DFT results

| Crystal | Space group | System | experiment | Theory | Remark | Theoretical E$_g$ (direct) [eV] |
|---|---|---|---|---|---|---|
| Ca$_3$AsSb | Pmm2, no. 25 | +1% (001) biaxial strain | - | RPBE | - | 0.921 |
| tungsten molybdenum sulfide WMoS$_4$ | - | sheet, biaxially strained in plane by -1.5% | - | DFT-PBE | - | 1.807 |
| copper aluminum titanium oxide CuAlTi$_2$O$_6$ | R3, no. 146 | -1.5% (0001) biaxial strain | - | DFT-HSE06 | - | 2.229 |
| lead metasilicate | Pm$\bar{3}$m, no. 221 | - | - | DFT-r2SCAN | - | 3.750 |
| Al$_4$P$_3$N | P$\bar{4}$3m, no. 215 | - | - | HSE06@PBE | - | 1.431 |
| K$_5$SeCl$_3$ | P$\bar{6}$2m, no. 189 | - | - | PW91 | - | 0.770 |
| MgCd3Zn2S6 | P3m1 | +2% biaxial strain in the (0001) plane | - | HSE06@PBE | - | 2.366 |
| scandium indium nitride ScInN$_2$ | C2/m, no. 12 | +0.75% shear deformation between [001] and [010] | - | HSEsol | - | 2.535 |
| In$_2$TeSe | Cm, no. 8 | -1.6% uniaxial strain parallel to [100] | - | HSE06@PBE | - | 0.820 |
| tungsten molybdenum oxide W$_3$MoO$_{12}$ | P4mm, no. 99 | +0.75% (001) biaxial strain | - | DFT-PBE | doubtful: the gap is so narrow that the bands may be crossed or inverted | 0.091 |
| WSSe | R3m, no. 160 | - | WSSe (alloy, P63/mmc): optical gap = 1.77 eV (1 layer, micro-photoluminescence peak) | PBE0@PBE | - | 3.009 |
| PbSnSSe | P4/mmm, no. 123 | - | - | LAK | doubtful: the gap is so narrow that the bands may be crossed or inverted | 0.105 |
| Cd$_2$SeTe | P3m1, no. 156 | - | - | HSE06@PBE | - | 1.003 |
| titanium dioxide | P4$_2$/nmc, no. 137 | same cell size and shape as HfO$_2$ | unstrained TiO2 (anatase, I41/amd): smallest direct gap = 3.5 eV | HSEsol | - | 3.491 |
| magnesium zinc oxide MgZn$_5$O$_6$ | R3, no. 146 | +2% (0001) biaxial strain | - | DFT-PBE | - | 1.354 |
| bismuth tellurochloride | P6$_3$mc, no. 186 | +0.8% (0001) biaxial strain | BiTeCl (P63mc): band gap = 0.77 eV (an absorption edge that doping may raise slightly, at 5 K, by infrared transmission, on thin flakes) | GW (G₀W₀@LDA) | - | 1.682 |
| indium monoselenide | R3m, no. 160 | - | smallest direct gap = 1.35 eV (rhombohedral) | HSE06@PBE | - | 0.887 |
| LaYGeI2 | - | sheet, +0.75% biaxial strain in its plane | - | PW91+SOC | - | 0.550 |
| SnSSe | C2/m, no. 12 | - | - | rev-vdW-DF2 | - | 0.748 |
| Cd$_5$MgS$_5$Se | P3m1, no. 156 | - | - | DFT (LDA) | - | 0.794 |
| Cd$_2$SSe | P3m1, no. 156 | -4.5% (0001) biaxial strain | - | DFT-PBE | - | 0.466 |
| hafnium tin sulfide HfSnS$_4$ | Cmmm, no. 65 | 1.5 GPa | - | LAK | doubtful: the gap is so narrow that the bands may be crossed or inverted | 0.106 |
| gallium aluminum oxide GaAlO$_3$ | R32, no. 155 | same cell size and shape as InAlO$_3$ | GaAlO3 (alloy, R-3c): band gap = 6.45 eV (film, XPS energy-loss onset) | PBE0 | - | 4.607 |
| hexagonal BaTiO3 | P63/mmc | +1% uniaxial strain along [1-100] | unstrained BaTiO3 (tetragonal, P4mm): smallest direct gap = 3.05 eV (single crystal, 298 K, from k^2 extrapolation, optical absorption edge) | HSE06+D3(BJ)-ATM | - | 3.238 |